| formula | symmetry | system | method | remark | calculated bandgap [eV] | observed |
|---|---|---|---|---|---|---|
| Au5Zn8 | I-43m | lattice fixed to that of Cu5Zn8 | PBE | - | 0.00 | - |
| Ti2Rh | I4/mcm | lattice fixed to that of Zr2Rh | LDA | - | 0.00 | unstrained Ti2Rh (phase not stated): band gap 0 eV (a metal, no gap) |
| Ca2Pd2Ge | Fdd2 | - | PBEsol | - | 0.00 | - |
| MgZnO2 | R-3m | - | LDA (VWN) | - | 2.63 | MgZnO2 (alloy, P63mc): band gap 4.5 eV (film) |
| CdCl2 | R-3m | - | HSEsol | - | 4.68 | band gap 6.4 eV (single crystal, near-normal-incidence reflectance) |
| TaWCN | Pmm2 | uniaxial strain ε = +1.5% along [001] | WC | - | 0.00 | - |
| fluorite-type SrCl2 | Fm-3m | - | GW (G0W0 from LDA) | - | 7.71 | band gap 7.5 eV |
| Sc3In2AlN6 | P3m1 | +1.5% isotropic strain within the (0001) plane | HSEsol | - | 1.75 | - |
| chalcopyrite AgInS2 | - | -3% isotropic strain within the (110) plane | HSE06@PBE | - | 1.44 | unstrained AgInS2 (chalcopyrite, I-42d): band gap 1.87 eV (300 K) |
| GaBN2 | P3m1 | - | GW (G0W0 from PBE) | - | 4.78 | - |
| AgBr | Fm-3m | lattice fixed to that of AgCl | RPBE | - | 0.81 | unstrained AgBr (rock-salt, Fm-3m): band gap 2.7 eV |
| CaCdZnS3 | P3m1 | +2% biaxial strain in (0001), no Poisson relaxation | BLYP | - | 1.39 | - |
| Pb2FeNbO6 | P4/mmm | +1% uniaxial strain along [001] | PBE | not the ground state | 0.00 | unstrained PbFe0.5Nb0.5O3 (perovskite, Cm): band gap 2.55 eV (powder, UV-Vis spectroscopy) |
| InAl7N8 | Cm | - | PBEsol | - | 3.13 | - |
| BiPbGeTaO6 | F-43m | - | LAK | doubtful: so small a gap may close between the k-points | 0.06 | - |
| NaNbO3 | Amm2 | - | GW (G0W0 from PBEsol) | - | 3.66 | NaNbO3 (orthorhombic perovskite, Pbcm): band gap 3.45 eV |
| HfTi2Si3 | Cmmm | - | PBEsol | - | 0.00 | - |
| Pd5NiGe3 | Amm2 | +3.6% uniaxial strain along [010] | revTPSS | - | 0.00 | - |
| Cu2SiO4 | I4_1/amd | uniaxial strain ε = -0.75% along [001] | PBEsol | - | 0.00 | - |
| Ba3CaMn4O12 | P-3m1 | - | HSE06 | not the ground state | 2.17 | - |
| TeSe3 | P4/mmm | - | LDA | - | 0.00 | - |
| AlB4N3P2 | Cm | - | PBEsol+D3(BJ) | - | 0.74 | - |
| Sn2GeSiO8 | Cmmm | uniaxial strain ε = +1.2% along [001] | HSE06@PBE | - | 3.20 | - |
| Ca4Al2Mn2O11 | P4/mmm | - | PBEsol | not the ground state | 0.00 | - |